| Formula | Symmetry | Theory | Result | lab value |
|---|---|---|---|---|
| hexagonal Sc₃C₂Cl | P6₃/mmc, #194 | r²SCAN+rVV10 | net moment 0.00 μB/atom | - |
| hexagonal ZrMoP | P6̄2m, #189 | DFT (PBE) | volume 16.0 Å³/atom | - |
| γ′-TiNi₃ | - | DFT (r2SCAN) | shear modulus 107 GPa; Young's modulus 276 GPa | - |
| cubic perovskite LaScO₃ | Pm3̄m, #221 | hybrid DFT (HSE06) | calculated band gap 4.19 eV | LaScO3 (Pnma): band gap = 6.0 eV (onset of optical conductivity) |